Computed values

Task: estimate the LDA (VWN) result for yttrium mononitride (P4/nmm).
Answer: theoretical band gap 1.04 eV
Experimentally, YN (Fm-3m) has a band gap of 1.5 eV.

Task: estimate the PBEsol result for antiperovskite MgCo3C (Pm-3m).
Answer: bulk elastic modulus 219 GPa

Q: What does LDA give for CaF2-type nickel disilicide (-0.8% uniaxial strain along [001])?
A: The volume is 12.8 Å³ per atom.
As measured, unstrained NiSi2 (Fm-3m) has a volume of 13.17 Å³/atom (diffraction).

Q: What does HSE06@PBE give for B6N5P (Cm) (+2% biaxial strain in the (010) plane, other dimensions held)?
A: The theoretical band gap is 2.23 eV.

Q: What does revPBE give for Ag2Ta2P3Cl3 (Amm2) (remark: doubtful: it includes the strain energy of another functional's geometry)?
A: The formation energy per atom is -0.29 eV per atom.

Q: What does PET-OMat-S (machine-learned potential) give for ordered Ta0.25Nb0.75P (C2) (+3% biaxial strain in the (001) plane) (remark: without LO-TO splitting)?
A: The maximum zone-center phonon frequency (no LO-TO splitting) is 376 cm^-1.

Task: estimate the PBEsol result for chromium disulfide (Fd-3m) (+3% biaxial strain in the (001) plane, other dimensions held).
Answer: net magnetic moment μ 0.68 μB/atom

Q: What does r²SCAN give for a two-dimensional structure of VCrCl6 (+1% uniaxial strain in its plane, at right angles to a shortest lattice vector)?
A: The net magnetic moment μ is 0.62 μB/atom.

Q: What does PBE give for strontium disilicide (P-3m1)?
A: The (ρλ)_avg over directions is 35.51 10⁻¹⁶ Ω m², the product of resistivity and electron mean free path in the ab plane is 31.15 10⁻¹⁶ Ω m², the out-of-plane (c-axis) ρλ product is 49.27 10⁻¹⁶ Ω m², the Voigt-Reuss-Hill Poisson ratio ν_VRH is 0.246, the polycrystalline P-wave velocity is 5.450 km s⁻¹ and the polycrystalline shear wave velocity is 3.164 km s⁻¹.

Q: What does PET-OMat-S (machine-learned potential) give for MnFe2Al (I4/mmm) (at 6 GPa)?
A: The volume is 11.2 Å³ per atom.

Task: estimate the SCAN result for TiCoAl2 (P4/mmm).
Answer: theoretical band gap 0.00 eV

Q: What does BLYP give for BaSr2Cl6 (P-6)?
A: The theoretical direct band gap is 4.750 eV.

Task: estimate the r²SCAN result for LaPbAlTiO6 (P42/mmc) (-3% biaxial strain in the (001) plane).
Answer: direction-averaged hole mass m_h (harmonic mean) 0.702 m_0, total energy per atom referenced to zero strain 26.00 meV/atom and mean in-plane normal stress in the tension-positive convention -12.48 GPa

Task: estimate the PBEsol result for DyCeFe2Si2 (P4mm) (+1% biaxial strain in the (001) plane, other dimensions held).
Answer: net magnetic moment μ 0.80 μB/atom

Task: estimate the PBEsol result for V3CrO8 (Cmmm) (+0.5% biaxial strain in the (001) plane).
Answer: theoretical band gap 0.00 eV

Q: What does r²SCAN give for RuAs4 (P21/c)?
A: The calculated density is 7.051 g cm⁻³, the average nearest-neighbour interatomic distance is 2.425 Å, the unit-cell parameter a is 5.050 Å, the b is 5.047 Å, the cell parameter along the c axis is 7.514 Å and the conventional unit-cell parameter β is 99.77 °.

Q: What does LDA give for a two-dimensional structure of GeBi2SeTe3 (remark: doubtful)?
A: The ionization potential (IP) is 5.96 eV.

Task: estimate the r²SCAN result for hexagonal zinc telluride (P63mc) (-3% uniaxial strain along [0001], other dimensions held).
Answer: total energy per atom referenced to zero strain 9.123 meV/atom and uniaxial stress (+ tensile, − compressive) -3.320 GPa

Q: What does revPBE give for Na2TaNbO6 (R3) (at 4 GPa) (remark: doubtful)?
A: The direction-averaged hole mass m_h (harmonic mean) is 6.566 m_0.

Task: estimate the PET-MAD-S 1.6 (machine-learned potential) result for B1 strontium selenide.
Answer: formation energy per atom -2.40 eV per atom
As measured, it has a formation enthalpy of -385.8 kJ/mol, or -1.999 eV/atom (298 K).

Q: What does PBE give for Ge2Bi2Te5 (Cm) (+2% biaxial strain in the (010) plane)?
A: The theoretical band gap is 0.29 eV.

Task: estimate the PBE result for PrMn9In2 (P4/mbm).
Answer: formation energy per atom 0.09 eV per atom

Task: estimate the PBE+D3(BJ) result for Mo4S2Se3Te3 (Pm) (+1.5% uniaxial strain along [100], other dimensions held).
Answer: density of states within about 0.4 eV of the Fermi energy 0.383 states/eV per atom, total energy per atom referenced to zero strain 2.168 meV/atom and uniaxial stress (+ tensile, − compressive) 2.354 GPa

Task: estimate the PBE+D3(BJ) result for NaGaSeTe (R3m).
Answer: volume 27.2 Å³ per atom